Computed values

CAM-B3LYP predicts that C20H14N4 in P-1, #2 (6 GPa) has a calculated minimum vertical band gap of 5.209 eV.
r2SCAN predicts that Cs2HfF6 in Fm-3m, #225 has a calculated minimum vertical band gap of 8.354 eV.
GW (G₀W₀@r2SCAN) gives C9H8ClNO3 in P-1, #2 (6 GPa) a calculated minimum vertical band gap of 5.035 eV.
HSE06 predicts that BaYSe2H in P4/mmm (on the lattice of BaYSe2F) has a calculated minimum vertical band gap of 2.740 eV, a Voigt–Reuss–Hill shear modulus of 28.78 GPa, a Hill-averaged Young's modulus of 71.45 GPa, a C11 of 118.0 GPa, a C12 of 29.27 GPa and a C13 of 11.89 GPa.
MN15 gives LiS in P63/mmc (+3% biaxial strain in the (0001) plane) a calculated minimum vertical band gap of 4.631 eV.
vdW-DF3-opt2 predicts that PtN2O2 in R-3m, #166 has a calculated minimum vertical band gap of 2.192 eV.
r2SCAN gives Ga7P6Sb in R3m, #160 a calculated minimum vertical band gap of 0.223 eV.
HSE06 predicts that CaPb3Ge2O8 in C2, #5 ([010] axis strained by +1%, remaining dimensions unchanged) has a calculated minimum vertical band gap of 4.086 eV, a harmonic average of the effective mass of holes over crystal directions of 1.445 m0, a ΔE vs. the undeformed cell of 0.454 meV/atom and a uniaxial stress σ (positive in tension) of 0.934 GPa.
DD-RSH-CAM gives AgMgPS2O2 in C2 a calculated minimum vertical band gap of 5.659 eV.
r2SCAN+rVV10 predicts that Sc2GeO5 in C2/c, #15 (uniaxially strained by -2% along [010]) has a calculated minimum vertical band gap of 5.016 eV.
PBEsol gives HfTiSi2C4 in P3m1, #156 a calculated minimum vertical band gap of 1.009 eV.
Experiment gives Ba2BiTaO6 (R-3) a band gap of 3.2 eV (film, 40 nm, optical absorption). LDA predicts that Ba2BiTaO6 in C2/m, #12 ([001] axis strained by +1.5%, remaining dimensions unchanged) has a calculated minimum vertical band gap of 2.381 eV.